DFT results

At the r2SCANh level, TiGe2O6 (space group C2/c) shows a static k value of 10.2. At the HSEsol level, chalcopyrite ZnSnP2 (space group I-42d) shows a static k value of 11.8. Measurements on it find a static permittivity of 10 (chalcopyrite, 300 K). At the HSE level, chalcopyrite AlCuS2 shows a static k value of 7.4. As measured, it has a static permittivity of 7. At the r2SCANh level, MgZnSnO4 (space group Imma) shows a static k value of 9.1. According to r²SCAN, NbKAs2O8 (space group P21/c) has a static k value of 9.6. At the HSE level, BeAg2GeO4 (space group I-4) shows a static k value of 10.2. According to r2SCAN+U, with HSE06's ε∞, Gd2W3O12 (space group Pbcn) has a static k value of 6.3. According to HSE, AlBaSi5O2N7 (space group P1) has a static k value of 13.1. According to HSE, MoZnO4 (space group P-1) has a static k value of 9.1. In experiments on it, the static permittivity is 8.67 (ceramic, microwave frequency). At the r2SCANh level, GaInZnTe4 (space group I-4) shows a static k value of 11.1. According to r2SCAN0, GaDy3O6 (space group Cmc21) has a static k value of 12.4. At the HSE level, thortveitite-type Mg2P2O7 shows a static k value of 8.6. Experiment gives Mg2P2O7 (α, P21/c) a static permittivity of 6.1 (ceramic, at microwave frequency). According to r²SCAN, TiZn2ON2 (space group P63mc) has a static k value of 12.7. At the PBE0 level, SrZn2O3 (space group Cmc21) shows a static k value of 9.4. At the PBE0 level, Ruddlesden–Popper Sr3Ti2O7 (space group I4/mmm) shows a static k value of 172.5. Measurements on it find a static permittivity of 57.9 (Ruddlesden-Popper n=2, ceramic, 300 K, dielectric measurement). At the r2SCAN+rVV10 level, Ag2CdSiTe3Se (space group Cm) shows a static k value of 11.4. At the r2SCANh level, TiZn2O4 (space group P4322) shows a static k value of 20.9. As measured, TiZn2O4 (alloy, Fd-3m) has a static permittivity of 20 (dielectric resonator). According to HSE, Li2Zr12O25 (space group P1) has a static k value of 13.0. According to HSE, pyrochlore Pt2Y2O7 has a static k value of 13.5. At the r2SCAN+U, with HSE06's ε∞ level, monoclinic MoGd2O6 shows a static k value of 18.0. At the r2SCANh level, Mo2As2O9 (space group Pbcn) shows a static k value of 13.4. At the r2SCAN+rVV10 level, SnTi2O6 (space group P-31m) shows a static k value of 41.4. According to r2SCANh, anatase TiO2 (space group I41/amd) has a static k value of 42.8. In experiments on it, the static permittivity is 31 (anatase). At the HSE level, Cu2BeGeS4 (space group I-4) shows a static k value of 8.4. According to HSEsol, Al2Ba3As4 (space group Pnma) has a static k value of 17.8. At the PBE0 level, Dy2SiO5 (space group C2/c) shows a static k value of 10.7. At the HSE level, W2AgErO8 (space group C2/m) shows a static k value of 15.9. According to PBE0, Sr3CaHf4O12 (space group Pm) has a static k value of 28.8. According to r2SCANh, Ca4AsCl5 (space group Cmmm) has a static k value of 8.3. At the r2SCANh level, scheelite WSrO4 (space group I41/a) shows a static k value of 8.5. As measured, WSrO4 (I41/a) has a static permittivity of 8.1 (scheelite, ceramic, microwave frequency). At the r2SCAN+U, with HSE06's ε∞ level, cryolite-type TiNa3F6 shows a static k value of 10.0. At the PBE0 level, CsAuF4 (space group Immm) shows a static k value of 6.4.